Calculated properties

Ti$_{4}$S$_{2}$Se$_{3}$Te$_{3}$ [P3m1], same cell size and shape as Mo$_{4}$S$_{2}$Se$_{3}$Te$_{3}$; DFT-LDA; calculated band gap: 0.00 eV
boehmite (HAlO$_{2}$) [Cmc2$_{1}$], biaxial ε$_{∥}$ = +1.6%, (010) plane; HSE06@PBE; calculated band gap: 7.13 eV
zinc blende tin carbide; WC (remark: doubtful: the pseudopotential, basis or grid may have caused an error); calculated band gap: 1.26 eV
TiNbRu$_{4}$IrAl$_{3}$ [Amm2]; vdW-DF-cx; calculated band gap: 0.00 eV
rutile magnesium fluoride [P4$_{2}$/mnm], +0.8% uniaxial deformation along [110]; GW (G0W0 from PBE); calculated band gap: 11.09 eV; vs lab value: unstrained MgF2 (P42/mnm): band gap = 12.0 eV
Ga7AlP3As5 [Cm], +1.6% biaxial strain in the (001) plane, other dimensions held; DFT (PBEsol); calculated band gap: 0.66 eV
BaSrZr$_{2}$O$_{6}$ [P4/mmm], P4/mmm atomic arrangement with 33% mixed pairs; DFT (PBE) (remark: doubtful: the cells may differ in a second way, such as a distortion that only some of them made, so their differences needn't come from the stated change); calculated band gap: 3.20 eV
lutetium scandate [P3m1]; DFT (PBEsol); calculated band gap: 3.59 eV
wurtzite SiGe, -1.5% uniaxial deformation along [11$\bar{2}$0]; HSE06 hybrid DFT; calculated band gap: 0.87 eV; vs lab value: Si0.5Ge0.5 (alloy, amorphous): optical gap = 1.45 eV (film, hydrogenated a-Si,Ge:H, about 50 at.% Ge, glow discharge, Tauc plot)
B3 magnesium oxide; DFT (PBE); calculated band gap: 3.49 eV; vs lab value: MgO (magnesia, Fm-3m): band gap = 7.8 eV
TiTaWN3 [Pm], at 3 GPa; r2SCAN+rVV10; calculated band gap: 0.00 eV
rock salt calcium selenide [Fm$\bar{3}$m], +0.75% uniaxial deformation along [110]; DFT (PBEsol); calculated band gap: 1.85 eV; vs lab value: unstrained CaSe (NaCl type, Fm-3m): band gap = 3.85 eV (single crystal, 2 K, indirect, X conduction band to Gamma valence band)
Cd$_{4}$Se$_{3}$Te [Pmm2], same cell size and shape as Hg$_{4}$Se$_{3}$Te; PBEsol+D3(BJ); calculated band gap: 0.25 eV
WMo3S2Se6 [Cm], -1.5% biaxial strain in the (100) plane; rev-vdW-DF2; calculated band gap: 0.87 eV
SrPbSn$_{2}$O$_{6}$ [Pmm2], same cell size and shape as BaPbSn$_{2}$O$_{6}$; B3LYP; calculated band gap: 2.54 eV
KMgBi [P4/nmm]; r2SCAN0; calculated band gap: 1.87 eV; vs lab value: band gap = 0.02 eV (single crystal, 5.2 K, scanning tunnelling spectroscopy)